Simulation summary

GFN1-xTB (tight binding) predicts that fluorite-type CoSi2 (Fm-3m) has an arithmetic mean of the Voigt and Reuss shear moduli of 43.85 GPa, an isotropic Young's modulus in the Voigt–Reuss–Hill (VRH) scheme of 121.3 GPa, a c11 of 217.0 GPa, a c12 of 151.4 GPa and a c44 of 53.24 GPa. Measurements on it find a Young's modulus of 160 GPa, a C11 of 225 GPa (single crystal, 298 K, ultrasonic), a C12 of 138 GPa (single crystal, 298 K, ultrasonic) and a C44 of 84 GPa (single crystal, 298 K, ultrasonic).
MACE-MPA-0 (machine-learned potential) gives wurtzite SiGe (P63mc) an arithmetic mean of the Voigt and Reuss shear moduli of 46.44 GPa, an isotropic Young's modulus in the Voigt–Reuss–Hill (VRH) scheme of 116.0 GPa, a ΔE relative to Imm2 of 11.05 meV per atom, a VRH Poisson's ratio of 0.249, an empirically predicted hardness H_V of 7.012 GPa and a polycrystalline longitudinal sound velocity of 6.032 km s⁻¹.
PET-OMAD-S (machine-learned potential) predicts that HgZnSSe (R3m) has an arithmetic mean of the Voigt and Reuss shear moduli of 20.68 GPa, an isotropic Young's modulus in the Voigt–Reuss–Hill (VRH) scheme of 55.66 GPa, a c11 of 91.80 GPa, a c12 of 44.49 GPa, a c13 of 41.17 GPa and a c33 of 105.2 GPa.
DFT-PBE gives InGaAl2Sb4 (P-4m2) an arithmetic mean of the Voigt and Reuss shear moduli of 26.10 GPa, an isotropic Young's modulus in the Voigt–Reuss–Hill (VRH) scheme of 65.63 GPa, a c11 of 84.81 GPa, a c12 of 17.80 GPa and a c13 of 32.73 GPa.
vdW-DF-C09 predicts that cubic perovskite lead titanium oxide (optimization started from an orthorhombic Pmmm cell) has an arithmetic mean of the Voigt and Reuss shear moduli of 104.6 GPa, an isotropic Young's modulus in the Voigt–Reuss–Hill (VRH) scheme of 266.1 GPa, a VRH Poisson's ratio of 0.272, a polycrystalline longitudinal sound velocity of 6.360 km s⁻¹ and a transverse acoustic velocity v_T in polycrystalline form of 3.561 km s⁻¹. In the lab, PbTiO3 (P4mm) shows a Young's modulus of 81 GPa (298 K). In the lab, PbTiO3 (phase not stated) shows a Poisson's ratio of 0.2 (approximate, ceramic with PbTiO3 main phase).
MACE-MPA-0 (machine-learned potential) predicts that Au2Ni3Sb2 (Cm) has an arithmetic mean of the Voigt and Reuss shear moduli of 29.26 GPa, an isotropic Young's modulus in the Voigt–Reuss–Hill (VRH) scheme of 80.08 GPa, a VRH Poisson's ratio of 0.368, a polycrystalline longitudinal sound velocity of 3.538 km s⁻¹, a transverse acoustic velocity v_T in polycrystalline form of 1.615 km s⁻¹ and a Debye temperature from elastic constants of 209.9 K.
SevenNet-0 (machine-learned potential) predicts that Y4P3F3 (P2/m) has an arithmetic mean of the Voigt and Reuss shear moduli of 23.66 GPa and an isotropic Young's modulus in the Voigt–Reuss–Hill (VRH) scheme of 63.98 GPa.
rev-vdW-DF2 predicts that ZrSSe (P3m1) has an arithmetic mean of the Voigt and Reuss shear moduli of 24.70 GPa, an isotropic Young's modulus in the Voigt–Reuss–Hill (VRH) scheme of 60.08 GPa, a c11 of 120.9 GPa, a c12 of 24.92 GPa and a c13 of 8.78 GPa.
DFT (LDA) gives Mg3ZnO4 (R-3m) an arithmetic mean of the Voigt and Reuss shear moduli of 112.2 GPa, an isotropic Young's modulus in the Voigt–Reuss–Hill (VRH) scheme of 280.1 GPa, a c11 of 352.7 GPa, a c12 of 105.8 GPa and a c13 of 96.45 GPa.
CHGNet 0.3.0 (machine-learned potential) gives In6MoO12 (R-3) an arithmetic mean of the Voigt and Reuss shear moduli of 38.45 GPa, an isotropic Young's modulus in the Voigt–Reuss–Hill (VRH) scheme of 105.2 GPa, a c11 of 185.9 GPa, a c12 of 115.6 GPa, a c13 of 102.0 GPa and a c33 of 190.5 GPa.
CHGNet 0.3.0 (machine-learned potential) gives GeSi2 (P3m1) an arithmetic mean of the Voigt and Reuss shear moduli of 10.89 GPa, an isotropic Young's modulus in the Voigt–Reuss–Hill (VRH) scheme of 30.87 GPa, a c11 of 85.52 GPa, a c12 of 51.45 GPa, a c13 of 48.86 GPa and a c33 of 91.03 GPa.
DFT-PBE gives ZrPtSi (F-43m) (lattice parameters set to TiPtSi values) an arithmetic mean of the Voigt and Reuss shear moduli of 76.64 GPa, an isotropic Young's modulus in the Voigt–Reuss–Hill (VRH) scheme of 208.3 GPa, a c11 of 327.5 GPa, a c12 of 206.1 GPa and a c44 of 89.60 GPa.
MACE-MPA-0 (machine-learned potential) gives SrCaNb2O6 (P4/mmm) an arithmetic mean of the Voigt and Reuss shear moduli of 68.23 GPa, an isotropic Young's modulus in the Voigt–Reuss–Hill (VRH) scheme of 181.9 GPa, a c11 of 353.9 GPa, a c12 of 97.75 GPa, a c13 of 93.83 GPa and a c33 of 354.6 GPa.
MACE-MPA-0 (machine-learned potential) gives NbAl12 (Im-3) an arithmetic mean of the Voigt and Reuss shear moduli of 38.17 GPa, an isotropic Young's modulus in the Voigt–Reuss–Hill (VRH) scheme of 99.90 GPa, a c11 of 135.9 GPa, a c12 of 62.40 GPa and a c44 of 39.14 GPa.
PET-OMat-S (machine-learned potential) gives SnSiC2 (P3m1) an arithmetic mean of the Voigt and Reuss shear moduli of 116.2 GPa, an isotropic Young's modulus in the Voigt–Reuss–Hill (VRH) scheme of 279.6 GPa, a c11 of 323.0 GPa, a c12 of 78.26 GPa, a c13 of 56.98 GPa and a c33 of 382.3 GPa.
MACE-MPA-0 (machine-learned potential) gives BaSrHfSnO6 (P42/mmc) an arithmetic mean of the Voigt and Reuss shear moduli of 89.87 GPa, an isotropic Young's modulus in the Voigt–Reuss–Hill (VRH) scheme of 223.5 GPa, a c11 of 266.0 GPa, a c12 of 95.37 GPa, a c13 of 76.74 GPa and a c33 of 276.8 GPa.
MACE-MPA-0 (machine-learned potential) gives CoVN2 (R-3m) an arithmetic mean of the Voigt and Reuss shear moduli of 39.95 GPa, an isotropic Young's modulus in the Voigt–Reuss–Hill (VRH) scheme of 112.2 GPa, a c11 of 243.9 GPa, a c12 of 203.6 GPa, a c13 of 144.3 GPa and a c33 of 286.4 GPa.
PET-OMat-S (machine-learned potential) predicts that Mn2SbPb (P-6m2) has an arithmetic mean of the Voigt and Reuss shear moduli of 29.93 GPa, an isotropic Young's modulus in the Voigt–Reuss–Hill (VRH) scheme of 75.82 GPa, a c11 of 86.02 GPa, a c12 of 46.90 GPa, a c13 of 36.11 GPa and a c33 of 78.91 GPa.
PET-MAD-S 1.6 (machine-learned potential) predicts that lead(II) pyrovanadate (Pb2V2O7) (Fd-3m) has an arithmetic mean of the Voigt and Reuss shear moduli of 58.57 GPa, an isotropic Young's modulus in the Voigt–Reuss–Hill (VRH) scheme of 155.1 GPa, a c11 of 241.2 GPa, a c12 of 99.35 GPa, a c44 of 51.53 GPa and a VRH Poisson's ratio of 0.324.
PET-OMat-S (machine-learned potential) predicts that HfRu2NiSi4 (Pm) has an arithmetic mean of the Voigt and Reuss shear moduli of 60.48 GPa, an isotropic Young's modulus in the Voigt–Reuss–Hill (VRH) scheme of 161.2 GPa, a VRH Poisson's ratio of 0.332, a polycrystalline longitudinal sound velocity of 5.529 km s⁻¹, a transverse acoustic velocity v_T in polycrystalline form of 2.772 km s⁻¹ and a Debye temperature from elastic constants of 379.2 K.
PET-MAD-S 1.6+D3(BJ) (machine-learned potential) predicts that BAl2NP2 (P3m1) has an arithmetic mean of the Voigt and Reuss shear moduli of 73.64 GPa, an isotropic Young's modulus in the Voigt–Reuss–Hill (VRH) scheme of 183.7 GPa, a c11 of 210.9 GPa, a c12 of 37.94 GPa, a c13 of 77.82 GPa and a c33 of 319.2 GPa.
PET-OMat-S (machine-learned potential) gives Ta4OsFe2Ir (R-3m) an arithmetic mean of the Voigt and Reuss shear moduli of 53.45 GPa, an isotropic Young's modulus in the Voigt–Reuss–Hill (VRH) scheme of 148.8 GPa, a c11 of 317.7 GPa, a c12 of 195.3 GPa, a c13 of 177.7 GPa and a c33 of 338.2 GPa.
DFT-PBEsol gives cubic perovskite barium zirconium oxide an arithmetic mean of the Voigt and Reuss shear moduli of 98.01 GPa, an isotropic Young's modulus in the Voigt–Reuss–Hill (VRH) scheme of 244.9 GPa, a c11 of 323.8 GPa, a c12 of 82.64 GPa and a c44 of 85.31 GPa. Measurements on it find a shear modulus of 103 GPa (cubic perovskite) and a Young's modulus of 243 GPa.
PET-MAD-S 1.6+D3(BJ) (machine-learned potential) gives Mo4S3Se3Te2 (Pm) an arithmetic mean of the Voigt and Reuss shear moduli of 34.71 GPa, an isotropic Young's modulus in the Voigt–Reuss–Hill (VRH) scheme of 82.65 GPa and a VRH Poisson's ratio of 0.191.
MACE-MPA-0 (machine-learned potential) predicts that Sr2PtO2S2 (I4/mmm) has an arithmetic mean of the Voigt and Reuss shear moduli of 24.91 GPa, an isotropic Young's modulus in the Voigt–Reuss–Hill (VRH) scheme of 66.73 GPa, a c11 of 121.7 GPa, a c12 of 95.37 GPa, a c13 of 29.12 GPa and a c33 of 99.34 GPa.
PET-OMat-S (machine-learned potential) predicts that Co2CuAl (P3m1) has an arithmetic mean of the Voigt and Reuss shear moduli of 63.88 GPa, an isotropic Young's modulus in the Voigt–Reuss–Hill (VRH) scheme of 167.3 GPa, a c11 of 233.3 GPa, a c12 of 123.7 GPa, a c13 of 78.12 GPa and a c33 of 289.3 GPa.
DFT-PBEsol predicts that wurtzite mercury(II) telluride (lattice parameters set to CdTe values) (remark: doubtful) has an arithmetic mean of the Voigt and Reuss shear moduli of 12.74 GPa, an isotropic Young's modulus in the Voigt–Reuss–Hill (VRH) scheme of 35.01 GPa, a c11 of 63.91 GPa, a c12 of 41.63 GPa, a c13 of 31.83 GPa and a c33 of 77.56 GPa. Experiment gives unstrained HgTe (F-43m) a shear modulus of 14.7 GPa and a Young's modulus of 39.4 GPa (290 K, Hill average from single-crystal stiffnesses).
PET-OMAD-S (machine-learned potential) gives TaNbW2 (C2/m) (C2/m order with 67% unlike pairs) an arithmetic mean of the Voigt and Reuss shear moduli of 64.58 GPa, an isotropic Young's modulus in the Voigt–Reuss–Hill (VRH) scheme of 176.8 GPa, a highest phonon frequency at q = 0 for the cell used in the calculation of 248.7 cm-1 and a total energy with respect to the C2/m configuration with 44% unlike-atom pairs of 0.734 meV per atom.
MACE-MPA-0 (machine-learned potential) predicts that LaFePtGe2 (I-4m2) has an arithmetic mean of the Voigt and Reuss shear moduli of 46.60 GPa, an isotropic Young's modulus in the Voigt–Reuss–Hill (VRH) scheme of 118.5 GPa, a c11 of 155.3 GPa, a c12 of 31.61 GPa, a c13 of 69.43 GPa and a c33 of 129.6 GPa.
PET-OMat-S (machine-learned potential) predicts that CeYCo4Si4 (C2/m) has an arithmetic mean of the Voigt and Reuss shear moduli of 88.73 GPa and an isotropic Young's modulus in the Voigt–Reuss–Hill (VRH) scheme of 219.5 GPa.
MACE-MPA-0 (machine-learned potential) predicts that Li4CoAuIn2 (R3m) has an arithmetic mean of the Voigt and Reuss shear moduli of 25.92 GPa, an isotropic Young's modulus in the Voigt–Reuss–Hill (VRH) scheme of 66.72 GPa, a c11 of 97.92 GPa, a c12 of 34.49 GPa, a c13 of 24.18 GPa and a c33 of 108.2 GPa.
rev-vdW-DF2 predicts that CsRbAu2 (Fm-3m) has an arithmetic mean of the Voigt and Reuss shear moduli of 8.35 GPa, an isotropic Young's modulus in the Voigt–Reuss–Hill (VRH) scheme of 21.09 GPa, a c11 of 23.34 GPa, a c12 of 10.56 GPa and a c44 of 9.99 GPa.